DFT (r2SCAN) run on tetragonal EuLuSb (I4/mmm) finished: formation enthalpy = -0.98 eV/atom
r²SCAN+U run on trigonal MnV6O7 (P-3m1) finished: formation enthalpy = -2.06 eV/atom
DFT (r2SCAN) run on M'-yttrium orthotantalate finished: formation enthalpy = -3.56 eV/atom [lab value: formation enthalpy -2067 kJ/mol (M' monoclinic, powder, 298 K, oxide melt solution calorimetry with literature oxide enthalpies)]
DFT-PBE run on tetragonal barium tungsten oxide (I41/amd) finished: formation enthalpy = -2.67 eV/atom [lab value: BaWO4 (I41/a): formation enthalpy -1703 kJ/mol (298 K)]